Calculated properties

Task: estimate the DFT-PBEsol result for orthorhombic CsRb3Br3I (Amm2).
Answer: bulk modulus K 13 GPa

Q: What does DFT-PBEsol give for orthorhombic YNi4Si (Cmmm)?
A: The volume is 13 Å³/atom.

Q: What does DFT-PBEsol give for tetragonal YZrAs (P4/nmm)?
A: The bulk modulus K is 101 GPa.

Task: estimate the PET-OMAD-S (machine-learned potential) result for monoclinic Ta3NbCN3 (Pm) (remark: without LO-TO splitting).
Answer: highest optical phonon frequency at Γ 673 cm^-1

Task: estimate the r2SCAN+D4 result for tetragonal In4As2PSb (I-4) ((001) plane strained biaxially by +2%).
Answer: energy difference ΔE with respect to the unstrained lattice 5.380 meV per atom and average in-plane stress (tensile positive) 1.449 GPa

Q: What does rev-vdW-DF2 give for orthorhombic LaTiC (Pmmn)?
A: The average DOS within approximately ±0.2 eV of the Fermi level is 1.041 states/eV per atom.

Task: estimate the DFT-r2SCAN result for ilmenite-type MgGeO3 (R-3) (+0.5% uniaxial strain along [0001]) (remark: without LO-TO splitting).
Answer: highest optical phonon frequency at Γ 710 cm^-1
In the lab, unstrained MgGeO3 (R-3) shows a highest zone-centre phonon of 722 cm⁻¹ (powder, Raman and infrared spectroscopy).

Q: What does SCAN give for tetragonal SrTiPt2Al (I-4m2)?
A: The average DOS within approximately ±0.2 eV of the Fermi level is 0.930 states/eV per atom.

Q: What does DFT-PBEsol give for cubic Cs3SO4Br (P-43m)?
A: The CBM effective mass is 0.46 mₑ.

Task: estimate the DFT (LDA) result for hexagonal YVB4 (P6/mmm).
Answer: volume 9 Å³/atom

Task: estimate the DD-r2SCANH result for LiAgMoO4 (I-4).
Answer: theoretical minimum direct band gap 6.079 eV

Task: estimate the DFT-PBEsol result for orthorhombic CsPbBr3 (Pnma) (+0.8% uniaxial strain parallel to [010]).
Answer: theoretical minimum direct band gap 2.840 eV